InGaAl2Sb4 (Pm) by PBE0@PBE => calculated band gap 1.50 eV
In3GaPSb3 (Pmm2) by PBEsol+D3 => calculated band gap 0.00 eV
Mg2PdIn (F-43m) by DFT (PBEsol) => calculated band gap 0.00 eV
PtZr (Pm-3m) by revPBE => calculated band gap 0.00 eV [expt.: PtZr (A3): band gap = 0 eV (a metal, no gap)]
PbNi3SnS2 (R-3m), +1.2% biaxial strain in the (0001) plane by rSCAN => calculated band gap 0.00 eV
Ti4InAlC2 (P-6m2), +1.5% biaxial strain in the (0001) plane by DFT (PBEsol) => calculated band gap 0.00 eV
KBH8O7 (P-1) by r2SCAN+D3(BJ) => calculated band gap 4.53 eV
EuSiCO (P3m1) by PBE+U => calculated band gap 0.00 eV
SiC7 (P-43m) by GW (G₀W₀@PBE) => calculated band gap 3.80 eV
demicheleite-(I) (bismuth thioiodide), -4.5% uniaxial strain along [100] by AM05 => calculated band gap 1.65 eV [expt.: unstrained BiSI (Pnma): band gap = 1.63 eV (band-edge photoluminescence peak at room temperature)]
In2GaAl2P5 (Cm), -3% biaxial strain in the (010) plane, other dimensions held by HSE06@PBE => calculated band gap 2.13 eV
CdSnO3 (cadmium metastannate) (R32), on the lattice of ZnSnO3 by HSE06+D3(BJ) => calculated band gap 2.69 eV [expt.: unstrained CdSnO3 (Pnma): band gap = 3.0 eV (powder)]
ZrI4 (zirconium(IV) iodide) (P-43m), +2% biaxial strain in the (001) plane by GW (G₀W₀@PBE) => calculated band gap 4.21 eV
3C-carborundum by DFT (PBEsol) => calculated band gap 1.25 eV [expt.: band gap = 2.2 eV (3C, bulk)]
In (I4/mmm) by DFT (PBE) => calculated band gap 0.00 eV [expt.: band gap = 0 eV (a metal, no gap)]
tetragonal NaNbO3 (P4/mbm), +2% biaxial strain in the (110) plane, other dimensions held by HSE06@PBE => calculated band gap 3.39 eV [expt.: unstrained NaNbO3 (Pbcm): band gap = 3.28 eV (approximate)]